Calculated properties

DFT-r2SCAN predicts that the (001) facet of Sr-Ag-Al compound SrAgAl6 [P4/mmm] (terminated by a half-occupied layer of Sr, with Al beneath) has a WF of 3.07 eV.
DFT-r2SCAN gives the (010) surface of Y3HfAs4 [Cmmm] (ending in YHfAs2 over As) a WF of 3.55 eV.
DFT-r2SCAN gives the (100) facet of lanthanum ruthenium aluminum boride (LaRu2Al2B) [P4/mmm] (RuAl2-terminated, with LaRuB beneath) a WF of 4.52 eV.
DFT-r2SCAN gives the (111) facet of zirconium zinc carbide (Zr3Zn3C) [Fd-3m] (Zn-terminated, with 3 Zr beneath) a WF of 3.65 eV.
DFT-r2SCAN predicts that the (10-10) surface of V3GaC2 [P63/mmc] (ending in 0.5 Ga (out of VGa) over V (out of VC), C (out of VC), VGa0.5 (out of VGa) and VC) has a WF of 4.25 eV.
DFT-r2SCAN predicts that the (100) facet of calcium iridium arsenide (Ca4Ir8As7) [P2_1/m] (As-terminated, with CaAs beneath) has a WF of 3.85 eV.
DFT-r2SCAN predicts that the (20-1) facet of V-Al compound V7Al45 [C2/m] (terminated by 4 Al, with V beneath) has a WF of 4.33 eV.
DFT-r2SCAN predicts that the (211) surface of LaPt4Ge12 [Im-3] (ending in Ge over Ge and LaPt2) has a WF of 4.19 eV.
DFT-r2SCAN gives cubic Laves phase Al2Lu(100) (terminated by 2 Al, with Lu beneath) a WF of 4.25 eV.
DFT-r2SCAN predicts that the (10-10) facet of Y-Ag-Zn compound YAg2Zn3 [P6/mmm] (terminated by a half-occupied layer of Ag, with YZn beneath) has a WF of 3.79 eV.
DFT-r2SCAN predicts that AsPdSe(210) [P2_13] (As-terminated, with 2 Pd beneath) has a WF of 5.13 eV.
DFT-r2SCAN predicts that Ruddlesden-Popper bilayer calcium ruthenate(110) (terminated by O (out of CaO), with Ca (out of CaO) and O beneath) has a WF of 3.88 eV.
DFT-r2SCAN gives the (100) surface of Ti3Bi [Pm-3n] (ending in half a plane of Ti over Ti2Bi) a WF of 3.48 eV.
DFT-r2SCAN gives the (0001) facet of Ni-Cu compound Ni3Cu [P-6m2] (Cu-terminated, with Ni beneath) a WF of 4.97 eV.
DFT-r2SCAN gives A15 trivanadium silicide(111) [Pm-3n] (terminated by 3 V, with Si beneath) a WF of 3.85 eV. Measurements on V3Si (A15 (beta-tungsten structure), Pm-3n) find a work function of 4.4 eV ((001) face, previous measurement quoted).
DFT-r2SCAN gives the (02-21) facet of copper tin phosphide (Cu4SnP10) [R3m] (terminated by a half-occupied layer of P, with Cu3P beneath) a WF of 5.10 eV.